compound & symmetry & system & expt. & theory & remark & result \\
\hline
Nb$_{2}$AlC MAX phase & - & - & - & r2SCAN & - & atomic volume 14.5 Å³ per atom \\
lithium peroxide & P$\bar{6}$2m & at p = 3 GPa & LiO (P63/mmc) at ambient pressure: optical gap = 3.0 eV (powder, 295 K, UV/Vis diffuse reflectance) & HSE06 & - & calculated direct gap E$_{g}$,dir 5.074 eV \\
TiNiCu & I4mm & - & - & PBEsol & without LO-TO splitting & highest phonon wavenumber at q = 0 (without LO–TO splitting) 286 1/cm \\
6H-zinc sulfide & - & - & ZnS (phase not stated): electronic permittivity = 5.13 (single crystal, square of refractive index extrapolated to long wavelength, prism refraction); ZnS (wurtzite, P63mc): size of the birefringence = 0.004 (single crystal, at 1400 nm); ZnS (β, cubic, F-43m): refractive index = 2.368 (single crystal, at 589 nm) & PBEsol & - & lowest ω$_{opt}$(Γ) (< 0 if imaginary) 42.06 1/cm; mean high-frequency relative permittivity 6.078; orientationally averaged refractive index in the long-wavelength limit 2.465; linear birefringence (e-ray index minus o-ray index) 0.009 \\
Nb$_{5}$Pt$_{3}$ & Cmmm & - & - & r2SCAN & - & atomic volume 16.8 Å³ per atom \\
CoPtCu & P4/nmm & - & - & HSE06 & - & N(E) within ~0.2 eV of E$_{F}$ 0.362 states/eV per atom; spin polarization near the Fermi level -32.20 %; C11 308.2 GPa; C12 69.38 GPa; C13 140.8 GPa; C33 185.1 GPa \\
CaZn2 & Fd-3m & - & - & r²SCAN+SOC & - & atomic volume 19.6 Å³ per atom \\
HgCu$_{4}$ & I4/m & - & - & SCAN+rVV10 & - & N(E) within ~0.2 eV of E$_{F}$ 0.275 states/eV per atom \\